monoclinic SnSi₃Ge₆ (Cm) / PET-OMat-S (machine-learned potential) / lowest optical phonon at the zone centre (negative if imaginary) 65.06 cm⁻¹
tetragonal TiWGe (I4mm) / optB88-vdW / density of states within about 0.2 eV of the Fermi level 0.456 states/eV per atom / mean Fermi velocity 3.144 10⁵ m/s / shear modulus (Hill average) 93.69 GPa / Young's modulus (Hill average) 240.2 GPa / elastic constant C11 287.5 GPa / elastic constant C12 133.6 GPa
orthorhombic La₂TaNb₃Au₄ (C222) / SG4 / volume 21.2 Å³/atom
tetragonal VPt₂ (I4/mmm) / PET-MAD-S 1.6 (machine-learned potential) / volume 14.7 Å³/atom; vs experiment: VPt2 (Immm): volume 14.39 Å³/atom (diffraction)
rhombohedral CoAl₄ (R3̄m) / HISS (remark: doubtful: the run may have ended in a false, metastable or unconverged electronic or spin state) / density of states within about 0.2 eV of the Fermi level 0.255 states/eV per atom / spin polarisation near the Fermi level -6.84 % / largest spin moment on one atom 1.741 μB
tetragonal SnGe₃Si₆ (I4̄m2), -3% uniaxial strain along [110], other dimensions held / GFN1-xTB (tight binding) (remark: without LO-TO splitting) / top optical phonon 488 cm-1
tetragonal Hg₂SeS (P4̄m2) / Stillinger-Weber (force field) / energy of mixing from HgSe and HgS in the F-43m structure 3.658 meV/atom
MgO (Fm-3m), +0.8% uniaxial strain along [110] / HSE06 hybrid DFT / theoretical band gap 6.45 eV; vs experiment: unstrained MgO (rock salt, Fm-3m): band gap 7.7 eV
trigonal YSc₄AlN₆ (P3̄m1) / r²SCAN-L / theoretical smallest direct gap 1.232 eV
tetragonal LaRu₂SiAs (I4mm), at 4 GPa / r2SCAN meta-GGA / lattice constant a 4.194 Å / lattice constant c 10.04 Å / density 8.350 g/cm³ / mean distance to the nearest neighbour 2.549 Å / shortest distance from La to its first shell of neighbours 3.235 Å / longest distance from La to its first shell of neighbours 4.194 Å
rhombohedral Pb₄SSe₂Te (R3m), +3% biaxial strain in the (11-20) plane, other dimensions held / HSE06 hybrid DFT / theoretical band gap 1.07 eV
monoclinic calcium disulfide (CaS₂) (C2/c) / AFQMC / cohesive energy 4.173 eV/atom
orthorhombic Zr₄AsP (Imma) / HSE06 hybrid DFT / density of states within about 0.4 eV of the Fermi level 0.450 states/eV per atom / highest zone-centre vibration of the computed cell 322.8 cm⁻¹ / energy of mixing from Zr2As and Zr2P in the P4/nmm structure 7.120 meV/atom
tetragonal MoZrCrRu (P4mm) / DFT (PBEsol) (remark: without LO-TO splitting) / top optical phonon 297 cm-1
trigonal Zn₄SSe₃ (P3m1) / PET-OMAD-S (machine-learned potential) / volume 21.6 Å³/atom
AgGaP2Se5S (P1) / HSE06+D3(BJ) / mean electron mass 0.24 m_e
trigonal VPtS₂Se₂ (P3m1) / rVV10 / theoretical band gap 0.00 eV
monoclinic iodyl fluoride (IO₂F) (Cc), +3% biaxial strain in the (010) plane, other dimensions held / PET-OMat-S+D3(BJ) (machine-learned potential) / lowest optical phonon at the zone centre (negative if imaginary) 76.62 cm⁻¹
monoclinic Li₆YLuAs₄ (C2/m) / r²SCAN+D3(BJ) / energy of formation -1.18 eV/atom
hexagonal Sb2Te (P-3m1), -1.6% uniaxial strain along [1-100] / DFT-LDA / theoretical band gap 0.00 eV
AgCuGa2O4 (P-6m2) / DFT (PBEsol) (remark: doubtful) / static permittivity 10.9
monoclinic Mg₂Zn₄S₃Se₃ (P2/m) / DFT (PBEsol) / energy of formation -0.74 eV/atom
trigonal KRhSe₂ (P3̄m1), on the lattice of KRhS2 / DFT (PBEsol) (remark: without LO-TO splitting) / top optical phonon 280 cm-1
orthorhombic LaYRu₂Co₂B₄ (C222) / DFT (PBEsol) / longitudinal speed of sound in a polycrystal 5.693 km/s / transverse speed of sound in a polycrystal 3.257 km/s / elastic Debye temperature 452.3 K
rhombohedral Fe₅W₃ (R32) / r2SCAN meta-GGA / lowest optical phonon at the zone centre (negative if imaginary) 113.4 cm⁻¹
VWRhNi (Pmmm) / HSE06 hybrid DFT / bulk modulus 278 GPa
monoclinic PtSnSeS₂ (C2/m), -1.5% biaxial strain in the (010) plane / r²SCAN+rVV10 / lattice constant a 14.86 Å / lattice constant b 3.654 Å / lattice constant c 9.447 Å / density 6.339 g/cm³ / mean distance to the nearest neighbour 2.388 Å / shortest distance from S to its first shell of neighbours 2.345 Å
tetragonal Cu₂InBSe₄ (I4̄) / DFT (PBEsol) / elastic constant C13 65.15 GPa / elastic constant C33 108.4 GPa / elastic constant C44 41.22 GPa / Poisson's ratio (Hill average) 0.322 / longitudinal speed of sound in a polycrystal 4.522 km/s / transverse speed of sound in a polycrystal 2.318 km/s
orthorhombic InGa₃PSb₃ (Pmm2) / r2SCAN meta-GGA / theoretical smallest direct gap 0.220 eV
monoclinic In₃GaAs₂Sb₂ (Cm) / r²SCAN+SOC / volume 30.2 Å³/atom
tetragonal Ba₃AlO₄F (I4/mcm) / r²SCAN+D3(BJ)-ATM / hole mass (harmonic mean over directions) 1.903 m_e
Ba2GeI6 (R-3m) / DSH (remark: doubtful: the k-mesh, or the interpolation on it, may be too coarse) / theoretical smallest direct gap 3.890 eV